compound  symmetry  case  measured  method  remark  volume per atom [Å3/atom]
UReB3  P63/mmc  +2.4% biaxial strain in the (0001) plane  unstrained UReB3 (P63/mmc): volume 11.40 Å³/atom (diffraction)  r2SCAN+SOC  -  12
chalcopyrite ZnGeP$_2$  I$\bar{4}$2d, #122  -  volume 20.05 Å³/atom (diffraction)  PET-OMAD-S (machine-learned potential)  -  20
Sn4SiCGe4  P1  -0.5% biaxial strain in the (001) plane  -  GFN1-xTB (tight binding)  -  23
HgSbAs  C2/m, #12  -  -  r2SCAN+D3(BJ)  -  27
Pd$_4$CuIn  C2/m, #12  -  -  BEEF-vdW  -  16
Au$_2$NiSn  R3m, #160  -  -  DFT-PBEsol  -  18
YP  Fm-3m  -  volume 22.57 Å³/atom (diffraction)  DFT-r2SCAN  -  23
Co$_2$Cu$_2$In$_2$BiSb  P1, #1  -  -  DFT-r2SCAN  -  17
Ca$_2$LaAg$_2$Ga$_7$  R$\bar{3}$m, #166  -  -  DFT-r2SCAN  -  20
Re$_5$Al  Cmmm, #65  -  -  SevenNet-l3i5 (machine-learned potential)  -  15
Zr$_2$OsCo  R$\bar{3}$m, #166  -  -  DFT-HSE06  not the ground state  17
WIr$_4$  I4/m, #87  -  -  DFT-PBEsol  -  14
zeta-FeZn$_{13}$  -  +1.2% equibiaxial strain in (001)  unstrained FeZn13 (C2/m): volume 14.66 Å³/atom (293 K, diffraction)  DFT-PBEsol  -  14
C$_8$H$_{18}$N$_4$O$_6$  P2$_1$/c, #14  at 1 gigapascals  C8H18N4O6 (P21/c) at ambient pressure: volume 8.67 Å³/atom (100 K, diffraction)  r2SCAN+D3(BJ)  -  8
MnNi$_6$In  P4/mmm, #123  -  -  DFT-PBEsol  -  12
SnGe  C2/m  -1.2% biaxial strain in the (010) plane  -  GFN1-xTB (tight binding)  -  19
W$_3$Au  Pm$\bar{3}$n, #223  uniaxial strain ε = -1.6% along [111]  -  SevenNet-l3i5 (machine-learned potential)  -  17
TiVFeCo  F-43m  -  -  DFT-PBEsol  -  12
CsCuC$_2$  P4/mmm, #123  -  -  DFT-HSE06  -  29
IrSn$_2$  Fm$\bar{3}$m, #225  -0.8% equibiaxial strain in (001)  unstrained IrSn2 (Fm-3m): volume 21.22 Å³/atom (diffraction)  DFT-PBEsol  -  21
Cu$_2$TiN$_2$  P$\bar{3}$m1, #164  -  -  HISS  -  10
V4Au  Fmmm  -  -  PET-OMat-S (machine-learned potential)  -  14
NpH$_3$  P$\bar{3}$m1, #164  +3.6% equibiaxial strain in (0001)  -  DFT (LDA)  -  10
ZrCo$_4$Al$_5$  P4/mmm, #123  -  -  DFT-PBEsol  -  13
CaMgNiGa$_2$  P4/mmm, #123  -  -  DFT-PBEsol  -  20
KH$_2$PO$_3$S  Cm, #8  -  volume 14.40 Å³/atom (293 K, diffraction)  WC  -  14
TaMo$_2$O$_8$  C2/m, #12  -  -  DFT-PBEsol  -  16
1T-Nb2CS2  P-3m1  at 1 GPa  Nb2CS2 (P-3m1) at ambient pressure: volume 15.82 Å³/atom (diffraction)  BEEF-vdW  -  16
Y$_6$CSb$_2$S$_3$  C2/m, #12  -  -  SG4  -  23
In$_2$Al$_3$N$_3$P$_2$  R3m, #160  -  -  DFT-r2SCAN  -  16
ScSiGeTaO$_8$  I$\bar{4}$m2, #119  +1.6% equibiaxial strain in (001)  -  PET-MAD-S 1.6 (machine-learned potential)  -  11
CO$_2$  Pbcn, #60  -  CO2 (Pa-3): volume 14.82 Å³/atom (150 K, diffraction)  r2SCAN+D3(BJ)  doubtful  14